compound & symmetry & system & method & remark & result & observed \\
\hline
Ti2NbPd8 & C2/m & - & DFT (PBEsol) & - & elastic Debye temperature 361.2 K & - \\
RhPd4Ni4 & I4/mmm & (100) surface, 7.9 Å thick film & r²SCAN+rVV10 & - & surface energy 2.2 J/m² & - \\
half-Heusler DyPtSb & - & - & DFT (PBEsol) & - & density of states within about 0.4 eV of the Fermi level 1.971 states/eV per atom; spin polarisation near the Fermi level -91.24 %; largest spin moment on one atom 4.798 μB & - \\
MgSnP & - & film, in (100) orientation,, roughly 9 angstroms thick, using the ordered phase's crystallographic axes & rVV10 & - & work function 3.8 eV & - \\
HfTiSnS6 & P1 & - & rev-vdW-DF2 & - & lattice constant a 3.575 Å; lattice constant b 6.821 Å; lattice constant c 8.642 Å; density 4.549 g/cm³; mean distance to the nearest neighbour 2.478 Å; mean distance from Hf to its 6 nearest neighbours 2.546 Å & - \\
orthorhombic MgSiN2 & - & Pt incorporated on the Si sublattice, sublattice concentration 1/8 & hybrid DFT (HSE06) & - & theoretical widest gap near the Fermi level 1.853 eV; theoretical gap between filled and empty levels 1.562 eV; net spin moment of the cell 2 μB; largest spin moment on one atom 0.659 μB & undoped MgSiN2 (wurtzite-type superstructure, orthorhombic, Pna21): band gap 5.6 eV (powder, X-ray absorption and emission spectroscopy) \\
Cd2Hg2ZnSe3S2 & Cm & - & TM & doubtful: it includes the strain energy of another functional's geometry & formation energy -0.4 eV per atom & - \\
PbGe2Br6 & - & neutral Pb-on-Ge antisite defect in a sheet, 27 atoms/cell & DFT (PBEsol) & - & ionization potential 6.5 eV & - \\